Simulation summary

La1 O4 Y1 [Cm, No. 8], Sb on the O site; the study of a defect (r2SCAN, against HSE06's band edges); defect formation energy for a midgap Fermi level, minimized over the allowed atomic chemical potentials 9.60 eV
Hf3 N2 Zr1 [Amm2, No. 38]; r2SCAN; total magnetic moment per atom 0.0 μ_B/atom
Sc3GaO6 [R-3], (11-23) surface; r2SCAN; surface energy per unit area 1.4 J m-2
Ge2 Mn1 Se4 [Ama2, No. 40]; HSE06; calculated E_gap 1.8 eV
Ga11 Ni1 Se30 [P1, No. 1]; r2SCAN+rVV10; average volume per atom 25 A^3/atom
Co1 N1 [F-43m, No. 216], non-spin-polarized; r2SCAN; crystal density 6.47 g/cm3; cohesive energy per atom 4.62 eV per atom; DOS at the Fermi level 0.704 per eV per atom
Fe4RhAl2 [R-3m]; r2SCAN; crystal density 7.19 g/cm3; formation energy with respect to competing phases 85 meV/atom; cohesive energy per atom 4.83 eV per atom; DOS at the Fermi level 0.54 per eV per atom
Pb15FeS48 [Cm], (10-1) surface; r2SCAN+rVV10; surface energy per unit area 0.2 J m-2
Ca1 F6 Lu1 Na1 [P3, No. 143]; HSE06; calculated minimum vertical gap between the valence and conduction bands 9.82 eV; calculated electronic band gap E_g with SOC included 9.80 eV
O4 S1 Te1 [Cc, No. 9]; r2SCAN, of the electrons alone, at long wavelengths; n 1.989; birefringence Δn 0.265
Mg [Fm-3m, No. 225], non-spin-polarized; r2SCAN; average volume per atom 23 A^3/atom; vs expt.: Mg (P63/mmc): volume = 23.24 Å³/atom (diffraction)
Ca5 Cd1 O6(131) [C2/m, No. 12], atoms: as cut; r2SCAN; semilocal IP 4.66 eV; semilocal EA 0.79 eV
Ga5 In3 O12 [Ia-3d, No. 230], Cu at an interstitial site; the study of a defect (r2SCAN, against HSE06's band edges); defect formation energy for a midgap Fermi level, minimized over the allowed atomic chemical potentials 1.23 eV; formation energy of interstitial Cu at mid-gap, referenced to elemental Cu 1.23 eV
Co1 Ni1 Si1 [Pnma, No. 62]; r2SCAN; average vacancy-set energy 1.21 eV
TiW17Se36 [P-6m2]; r2SCAN+rVV10; shear modulus G 36 GPa; Young's modulus 89 GPa
PbTcO3 [Fd-3m], compare: mixture; PBEsol against the same mixture relaxed again; PBEsol energy relative to the mixture of competing phases 44 meV/atom